| Compound | Symmetry | Case | Theory | Result | measured |
|---|---|---|---|---|---|
| hexagonal close-packed Zn | - | - | MN15-L | calculated band gap 0.00 eV | band gap 0 eV (a metal, no gap) |
| SbAs5S3Se6 | Cm | +1.5% uniaxial strain along [100] | PET-OMAD-S+D3(BJ) (machine-learned potential) | energy relative to the unstrained cell 0.925 meV/atom; uniaxial stress, positive in tension 0.955 GPa | - |
| Al₇Ti₂Pt₅ | Cmmm, orthorhombic | - | PET-OMat-S (machine-learned potential) | formation energy -0.84 eV per atom | - |
| TaLi₃SSe₃ | R3m, rhombohedral | - | HSE06 | formation energy -1.20 eV per atom | - |
| ordered Sn₀.₂₅Ge₀.₅Si₀.₂₅O₂ | Cmmm, orthorhombic | +1.6% uniaxial deformation along [010] | LDA | hole mass (harmonic mean over directions) 1.424 m_e | - |
| ordered HgTe₀.₅S₀.₅ | P4/mmm, tetragonal | - | r2SCAN | volume 25.0 Å³ per atom | - |
| Ga₄Rh₆NbTi | Cmmm, orthorhombic | - | r2SCAN | volume 14.1 Å³ per atom | - |
| Ru2IrCo3Ni2 | Pmmm | +1.5% biaxial strain in the (001) plane | LDA | density of states within about 0.2 eV of the Fermi level 1.383 states/eV per atom; spin polarisation near the Fermi level -11.93 %; largest spin moment on one atom 1.405 μB | - |